Simulation summary

crystal	space group	system	method	remark	result	experiment
Hf3TiGe7TcF32	P1, #1	-	r2SCAN+rVV10	-	volume 14 Å³ per atom	-
Hf3TlB5	P-6m2, #187	(0001) surface plane	r2SCAN meta-GGA	on (0001), next to Tl	barrier to splitting gaseous H2 in r2SCAN 1.66 eV; transition-state energy for splitting H2 in r2SCAN 1.66 eV; energy of H2's fragments side by side in r2SCAN 1.10 eV	-
Mg24HgZn7O32	P-42m, #111	-	HSEsol	-	computed band gap with spin-orbit coupling 2.73 eV; density 4.85 g/cm³; energy above competing phases 49 meV/atom	-
Hf12C8As3	P6_3/mcm, #193	-	r2SCAN meta-GGA	-	net magnetic moment 0.0 μB per atom	-
LiIn	Pm-3m, #221	-	r2SCAN meta-GGA	-	net magnetic moment 0.0 μB per atom	-
Sb4TeSe5	P21/c	-	r2SCAN+rVV10	-	net magnetic moment 0.0 μB per atom	-
CoPt2	P6_3mc, #186	-	r2SCAN meta-GGA	-	shear modulus 84 GPa; Young's modulus 226 GPa	-
KSc3In2Se6	Cmcm, #63	-	HSE06 hybrid DFT	-	computed least direct gap 1.31 eV; computed band gap with spin-orbit coupling 1.13 eV	-
ScTi2NbN4	Cmmm, #65	-	r2SCAN meta-GGA	-	net magnetic moment 0.0 μB per atom	-
Sc7Hf12TiMo4N24	C2, #5	H interstitial defect	r2SCAN meta-GGA	-	binding energy of one added H atom -1.72 eV; volume that one added H atom takes up 3.6 Å³; change of the cell's net moment with one H atom added 0.00 μB	-
Hf29RuN40	C2/m	-	r2SCAN meta-GGA	-	formation energy -1.8 eV per atom	-
RuAl2	P6_222, #180	-	HSE06 hybrid DFT	-	computed least direct gap 1.37 eV; computed band gap with spin-orbit coupling 0.62 eV	RuAl2 (Fddd): band gap = 0.3 eV (polycrystal, 95% dense, Arrhenius fit of resistivity above 500 K)
GdTiO3	Pnma, #62	-	HSE06 hybrid DFT	-	computed band gap 2.0 eV	-
Hf7Ge16OsO48	P2	-	r2SCAN meta-GGA	-	formation energy -2.3 eV per atom	-
Sc4Se3SCl4	P2_1/m, #11	(10-2) surface plane	r2SCAN+D4	-	surface energy 0.1 J/m²	-
Ba5Ru6O24	P-1, #2	-	r2SCAN meta-GGA	-	shear modulus 12 GPa; Young's modulus 33 GPa	-